Simulation summary

InAl2As3 [P3m1], neutral As vacancy (next to 3 Al and 1 In), 54-atom cell | PBEsol | mean outward relaxation of the nearest neighbours around the defect -0.159 Å | maximum host-atom displacement Δr_max 0.962 Å
cubic Mg2Ge(111), 11.0 Å film | WC | conduction band minimum below the vacuum level 2.8 eV
ZnHgSSe [R3m], (11-20) surface, 6.1 Å film | MACE-MPA-0+D3(BJ) (machine-learned potential) | specific surface energy 0.5 J m⁻²
CdI2-type HfS2, two-dimensional structure, 3 layers | HSE06@PBE | calculated band gap 2.0 eV [measured: bulk HfS2 (P-3m1): band gap = 2.06 eV (20 K, transmittance and thermoreflectance)]
Ni3Al4 [R-3m, no. 166] | PET-OMat-S (machine-learned potential) | formation energy -0.2 eV atom⁻¹
C2AsPTe, sheet | PBE (remark: doubtful: it includes the strain energy of another functional's geometry) | formation energy 0.8 eV atom⁻¹
TaNbCN [Pmm2, no. 25], Ge incorporated on the C sublattice (next to 2 Nb and 4 Ta), 1 in 8 | PBE | density of states within about 0.4 eV of the Fermi energy 0.549 states/eV per atom
Mg2CdZnO4 [P3m1], (11-20) surface, 6.7 Å film | PBEsol+D3 | ionization potential (IP) 5.5 eV
tetragonal SrHfO3 [I4/mcm] | rSCAN | volume 14 Å3/atom
LiRuGa4 [P4/mmm, no. 123], Ag incorporated on the Li sublattice, 1 in 4 | PBE | a 4.424 Å | cell length c 5.485 Å | average distance from the dopant site to its 10 nearest neighbors 2.700 Å | lattice volume change on a per-atom basis 2.307 %
cubic diamond (C), (111) surface, 12.4 Å film, hydrogen-capped | PBEsol (remark: doubtful: it includes the strain energy of another functional's geometry) | surface energy referenced to the bulk and molecular H2 -0.940 J m⁻²
B2 KCl(110), 13.2 Å film | LDA | calculated band gap 4.2 eV [measured: bulk KCl (Fm-3m): band gap = 8.4 eV (direct)]
Ni3Fe(100) [I4/mmm, no. 139], 7.1 Å film | LDA | specific surface energy 3.3 J m⁻²
ordered Sn0.5Ge0.5Se [Pmc21, no. 26], two-dimensional structure, 2 layers | PBE0@PBE | calculated band gap 1.9 eV
KH2PO3Te [Cm], As substituting for P, 1 in 4 | PBEsol | substitution energy 2.5 eV
IrRhPt6 [P-6m2, no. 187], neutral O in an interstitial position, 24-atom cell | r2SCAN (remark: doubtful: the cells may differ in a second way, such as a distortion that only some of them made, so their differences needn't come from the stated change) | maximum host-atom displacement Δr_max 0.612 Å
Al6Co2Ni [P-31m] | MEAM (force field) (remark: doubtful: it relaxed to a cell whose proportions differ from the given one's by over 8%) | polycrystalline shear wave velocity 2.982 km s⁻¹ | θD^el 412.6 K
4H-SiC(10-10), 8.1 Å film, hydrogen-capped | WC | calculated band gap 2.7 eV [measured: bulk SiC (4H, P63mc): band gap = 3.26 eV (below 5 K)]
Li4Sn3GeN4O4 [P1, no. 1] | MACE-MPA-0 (machine-learned potential) | volume 13 Å3/atom
In2AlGaO6 [R3, no. 146] | PBEsol | ε(0) 14
PdNiGeSi [P21, no. 4], Pt incorporated on the Ni sublattice, 1 in 8 | AM05 (remark: doubtful: it includes the strain energy of another functional's geometry) | substitution energy 0.0 eV
MoNiSi [F-43m, no. 216], Fe incorporated on the Ni sublattice, 1 in 8 | PBE | substitution energy -1.0 eV
ordered RuGa0.5Al0.5 [P4/mmm, no. 123] | PBEsol | a 2.984 Å | cell length c 5.961 Å
Cd6Te5Se(10-10) [P31m, no. 157], 6.9 Å film | SCAN | conduction band minimum below the vacuum level 3.8 eV
Ge5Si [P3m1, no. 156], neutral Ge-on-Si antisite, 24-atom cell, Ge-rich | r2SCAN (remark: doubtful: it includes the strain energy of another functional's geometry) | E_f 0.1 eV
PbSnTe2 [R-3m, no. 166] | SevenNet-0 (machine-learned potential) | volume 34 Å3/atom
MoP [P3m1, no. 156], neutral O in an interstitial position, under +1.2% of biaxial strain in the (0001) plane, 36-atom cell, P-rich | AM05 (remark: doubtful: it includes the strain energy of another functional's geometry) | E_f -0.1 eV
WN [P63mc, no. 186] | r2SCAN | density of states within about 0.4 eV of the Fermi energy 0.636 states/eV per atom
CeIr3 [R-3m] | LDA (remark: doubtful: the average over energy may be far from the value at the Fermi level itself, and can even change the other way) | density of states within about 0.4 eV of the Fermi energy 1.529 states/eV per atom
In3GaSe3S [P3m1], Hg substituting for In (site 2 of 3), 1 in 12 | PBE+D3(BJ) (remark: doubtful: the moment doesn't fit the electron count, so bands are partly filled on this k-mesh) | total magnetization of the cell 0.544 Bohr magnetons | largest local magnetic moment (spin contribution) 0.020 Bohr magnetons
TiSiC2 [R3m, no. 160], P incorporated on the C sublattice (next to 3 Si and 1 Ti), 7.14% P | PBEsol (remark: doubtful: the moment doesn't fit the electron count, so bands are partly filled on this k-mesh) | total magnetization of the cell 0.552 Bohr magnetons | largest local magnetic moment (spin contribution) 0.089 Bohr magnetons
InGaAl2N4 [Pm, no. 6], neutral N self-interstitial, 32-atom cell | HSE06@PBE | calculated ε(lowest unoccupied) − ε(highest occupied) 1.745 eV | total magnetization of the cell 1 Bohr magnetons | largest local magnetic moment (spin contribution) 0.237 Bohr magnetons